First-principles data

C17H22B10 (space group P-1), at 0.5 GPa / TASK / computed minimum vertical band gap 2.493 eV
anti-ReO3 cuprous nitride, (110) plane strained biaxially by +0.8% / PBEsol / energy relative to the unstrained structure 0.951 meV atom⁻¹ / direction-averaged in-plane stress σip (positive for tension) 1.417 GPa
Ba2Ni4Sn3Bi (space group P-4m2) / HSE06 / density of states N(E) averaged over approximately EF ± 0.2 eV 0.403 states/eV per atom
NpSb2 (space group P4/nmm) / PBEsol (remark: not the ground state) / lowest zone-center optical phonon frequency (negative if imaginary) 52.55 cm⁻¹
gallium monosulfide (space group R-3m), at 1 GPa / rev-vdW-DF2 / computed energy band gap 1.39 eV; vs experimental value: GaS (3-layer polytype, R-3m): band gap 2.55 eV (film, room-temperature photoluminescence)
Ta5C3P2 (space group R-3m), -3% [0001] uniaxial strain / r2SCAN / atomic volume 12.8 Å³/atom
Mg4ZrAg5 (space group P4/mmm) / PET-OMat-S (machine-learned potential) (remark: doubtful: it relaxed to a cell whose proportions differ from the given one's by over 8%) / E_f -0.21 eV per atom
Ba2Sr2Zn (space group I4/mmm), +1.5% [100] uniaxial strain / r2SCAN / atomic volume 49.1 Å³/atom
C8H8Br4 (space group P21/c) / HSEsol+SOC / computed energy band gap 4.49 eV
Ti4ZrSiN2 (space group P-6m2) / PET-OMat-S (machine-learned potential) / bulk modulus K 145 GPa
ordered SnS0.2Se0.6Te0.2 (space group I4mm), -1% [001] uniaxial strain / r2SCAN (remark: doubtful: the gap is so narrow that the bands may be crossed or inverted) / computed energy band gap 0.13 eV
A15 V3Pt / TM / density of states N(E) averaged over approximately EF ± 0.2 eV 1.424 states/eV per atom
strontium aluminum niobate (space group C2/m) / HSE06 / electron band mass 0.90 m₀
Ru (space group Fm-3m), +1% biaxial strain in the (111) plane / r2SCAN / atomic volume 13.8 Å³/atom; vs experimental value: unstrained Ru (P63/mmc): volume 13.57 Å³/atom (diffraction)
Rh2Pt7 (space group Fmmm) / PBEsol / computed energy band gap 0.00 eV
FeCo9Ni2 (space group P3m1) / PBEsol+SOC / net spin moment 1.51 μB per atom
AsAuF6 (space group Fm-3m), on the lattice of SbAuF6 / PBEsol / electron band mass 0.52 m₀
HfWB2 (space group Amm2) / v2-sregTM / density of states N(E) averaged over approximately EF ± 0.2 eV 0.170 states/eV per atom
TaFe4Au (space group F-43m) / PBEsol / lowest zone-center optical phonon frequency (negative if imaginary) 132.0 cm⁻¹
silicon(IV) oxide (space group Ia-3d), (111) plane strained biaxially by +0.75% / r2SCAN / lowest zone-center optical phonon frequency (negative if imaginary) 21.55 cm⁻¹
C5H8F4N2O (space group C2/c), (001) plane strained biaxially by -0.75% / r2SCAN+rVV10 (remark: doubtful) / hole eff. mass (directional harmonic avg.) 7.302 m₀
Ca2LaIn9 (space group I4/mmm) / rVV10+U / density of states N(E) averaged over approximately EF ± 0.4 eV 0.520 states/eV per atom
Ag9Pt (space group Pmmm) / PET-MAD-S 1.6 (machine-learned potential) / Hill shear modulus 31.04 GPa / aggregate Young's modulus Y (VRH) 83.77 GPa / VRH Poisson's ratio 0.349 / longitudinal acoustic velocity (polycrystalline average) 3.447 km s⁻¹ / aggregate shear-wave velocity VS 1.659 km s⁻¹ / Debye temperature ΘD from the average sound velocity 215.3 K
PtCo3Ga4 (space group R3) / r2SCAN / density 10.35 g/cm3 / mean nearest-neighbor separation 2.406 Å / unit-cell edge length a 6.660 Å / lattice parameter c 8.150 Å / mean Co-site bond distance (CN = 13) 2.689 Å
MgAlInSnO6 (space group R3) / HSE06 / electron band mass 0.29 m₀
ordered Mg0.5Zn0.25Hg0.25Te (space group Pm) / HSE06 / unit-cell edge length a 6.415 Å / b 4.526 Å / lattice parameter c 9.052 Å / density 5.212 g/cm3 / mean nearest-neighbor separation 2.733 Å
In3BP3As (space group P3m1) / LDA / E_f 0.08 eV per atom
1T-NbSe2 (space group P-3m1) / r2SCAN+D3(BJ) / density of states N(E) averaged over approximately EF ± 0.2 eV 0.596 states/eV per atom / mean Fermi velocity ⟨vF⟩ 4.573 10⁵ m/s / Hill shear modulus 30.13 GPa / aggregate Young's modulus Y (VRH) 73.37 GPa / elastic tensor component C11 137.3 GPa / elastic tensor component C12 28.90 GPa
RuCu3Ga5 (space group I-4m2), at 10 GPa / WC (remark: doubtful) / density of states N(E) averaged over approximately EF ± 0.2 eV 0.406 states/eV per atom
K2NaSnOF5 (space group I4mm) / PBEsol / electron band mass 0.57 m₀
Pt4Ni (space group I4/mmm) / LDA / density of states N(E) averaged over approximately EF ± 0.2 eV 1.718 states/eV per atom / maximum local spin moment 0.355 μB
UCu2P2 (space group P-3m1), (10-10) plane strained biaxially by +2.25% / PBEsol+SOC / net spin moment 0.35 μB per atom